Simulation summary

formula & symmetry & system & theory & remark & result & experiment \\
\hline
trigonal Ga$_3$Al$_3$As$_5$Sb & P3m1, no. 156 & - & DFT (r2SCAN) & - & lattice constant a 4.068 Å; lattice constant c 19.92 Å & - \\
tetragonal RuFe$_2$Ni$_3$(1 1 0) surface & P4/mmm, no. 123 & 5.3 Å thick & DFT (PBEsol) & - & mean distance to the nearest neighbour 2.444 Å; distance between the film's outermost nuclei 3.561 Å; shortest distance between two atoms 2.417 Å & - \\
hexagonal VWSi & P-62m, no. 189 & - & DFT (r2SCAN) & - & density 10.36 g/cm³; mean distance to the nearest neighbour 2.501 Å; lattice constant a 6.812 Å; lattice constant c 3.146 Å; mean distance from V to its 11 nearest neighbours 2.742 Å & - \\
zinc-blende GaP & F-43m & (110) surface, 5.8 Å film & PBE+D3(BJ) & - & electron affinity 4.90 eV & electron affinity 3.74 eV ((110) face, photoemission ionisation energy less the band gap) \\
hexagonal Sn(0001) surface & P6$_3$/mmc, no. 194 & 7.7 Å thick hydrogen-passivated film & DFT (PBE) & - & ionization potential 4.73 eV & - \\
rhombohedral CuInGe$_2$O$_6$ & R3, no. 146 & - & DFT-LDA & - & density of states within about 0.4 eV of the Fermi level 0.085 states/eV per atom & - \\
orthorhombic BN & Fmm2, no. 42 & 2D sheet, 4-layer stack & HSE06@PBE & - & calculated smallest direct gap 5.436 eV & BN (hexagonal (layered), P63/mmc): smallest direct gap 6.42 eV (film, 300 K, photocurrent excitation spectroscopy) \\
cubic ordered Cd$_{0.5}$Zn$_{0.5}$Ga$_2$O$_4$ & F-43m, no. 216 & neutral Zn-on-Ga antisite, 28-atom simulation cell & DFT-LDA & - & net spin moment of the cell 0.998 μB; largest spin moment on one atom 0.160 μB & - \\
tetragonal VNbO$_4$(1 0 0) surface & P-42$_1$m, no. 113 & 9.4 Å thick & DFT (PBE) & - & work function 5.33 eV & - \\
CoRu & P4/mmm & (110) surface, 7.2 Å film & DFT (PBE) & doubtful & net magnetic moment 0.23 μB per atom & - \\
tetragonal Hf$_4$CN$_2$ & I-4m2, no. 119 & - & DFT (r2SCAN) & - & density of states within about 0.4 eV of the Fermi level 0.471 states/eV per atom & - \\
La2Pd2Pt2Ga3Al3 & P-3m1 & - & PET-MAD-S 1.6 (machine-learned potential) & - & volume 18.4 Å³ per atom & - \\
beta-GaS & P6$_3$/mmc, no. 194 & Hg substituting for Ga, 6.25% Hg doping & PBE0 & - & calculated gap between filled and empty levels 0.000 eV & - \\
tetragonal Zr$_2$As$_3$Se & P4mm, no. 99 & neutral As-on-Se antisite, 24-atom simulation cell & optB88-vdW & - & density of states within about 0.4 eV of the Fermi level 0.247 states/eV per atom & - \\
tetragonal TiRuNiAl(1 1 0) surface & P4mm, no. 99 & 4.3 Å thick & DFT (PBE) & - & density of states within about 0.2 eV of the Fermi level 0.742 states/eV per atom & - \\
alpha-GeS & - & Te substituting for S, 1-in-16 replacement & mBJ & - & calculated widest gap near the Fermi level 1.489 eV; calculated gap between filled and empty levels 1.489 eV & undoped GeS (Pnma): band gap 1.6 eV \\
LiZnP & - & thin film exposing the (110) face, t ≈ 14 Å, outermost Li atoms replaced with Cu & DFT (PBE) & - & electron affinity 4.11 eV & - \\
trigonal Ta$_2$W$_2$CN$_3$(11-20) surface & P3m1, no. 156 & 5.8 Å thick & DFT (PBEsol) & - & work function 4.61 eV & - \\
cubic PdSe$_2$ & Pa-3, no. 205 & - & MACE-MPA-0 (machine-learned potential) & - & volume 20.4 Å³ per atom & PdSe2 (Pbca): volume 21.20 Å³/atom (diffraction) \\
trigonal PbGe$_2$SeTe$_2$ & P3m1, no. 156 & neutral Te-site vacancy (6-fold site), 24-atom supercell, referenced to the pure elements & DFT (PBEsol) & - & formation energy 2.25 eV & - \\
orthorhombic PdAuSn$_8$ & C222, no. 21 & - & PET-OMat-S (machine-learned potential) & - & bulk modulus 50 GPa & - \\
monoclinic BaTiO$_3$ & Pm, no. 6 & neutral Ba-site vacancy, -1% biaxial (001) strain, 30-atom supercell, elemental reference states & MACE-MPA-0 (machine-learned potential) & - & formation energy 7.93 eV & - \\
TaWN2 & P-6m2 & (11-20) surface, 7.3 Å film & PET-OMAD-S (machine-learned potential) & - & surface energy 2.46 J/m² & - \\
orthorhombic Ru$_3$Ni(1 1 0) surface & Cmc2$_1$, no. 36 & 4.5 Å thick & DFT (r2SCAN) & doubtful: it includes the strain energy of another functional's geometry & surface energy 3.18 J/m² & - \\
monoclinic WGeSi & Cm, no. 8 & - & LAK & - & density of states within about 0.4 eV of the Fermi level 0.130 states/eV per atom & - \\
t-HfO$_2$(1 0 0) surface & - & 10.8 Å thick & DFT (PBE) & - & mean distance to the nearest neighbour 2.045 Å; distance between the film's outermost nuclei 9.464 Å; shortest distance between two atoms 2.015 Å & - \\
FeCo & - & thin film exposing the (110) face, ≈10-Å-thick layer & DFT (r2SCAN) & - & work function 4.92 eV & - \\
RuNiAl2 & P4/mmm & (110) surface, 10.5 Å film & DFT (PBEsol) & - & mean distance to the nearest neighbour 2.492 Å; distance between the film's outermost nuclei 8.450 Å; shortest distance between two atoms 2.421 Å & - \\
trigonal LiCaAlF$_6$(11-20) surface & P312, no. 149 & 5.0 Å thick & PBE0@PBE & - & calculated band gap 9.13 eV & bulk LiCaAlF6 (P-31c): optical gap 10.7 eV (optical absorption edge) \\
rhombohedral Ta$_2$W$_2$Mo & R3m, no. 160 & Ag substituting for Mo, 1-in-7 replacement & revPBE & doubtful: it includes the strain energy of another functional's geometry & substitution energy 2.56 eV & - \\
Ga5AlP4As2 & P3m1 & Zn substituting for Ga (site 2 of 5), 5% Zn & DFT (PBEsol) & - & lattice constant a 3.879 Å; lattice constant c 19.26 Å; mean distance from the doped site to its 4 nearest neighbours 2.349 Å; change in volume per atom -0.164 % & - \\
ScInCS & P3m1 & neutral S vacancy, 36-atom cell, from the pure elements & PET-OMat-S (machine-learned potential) & - & formation energy 3.66 eV & - \\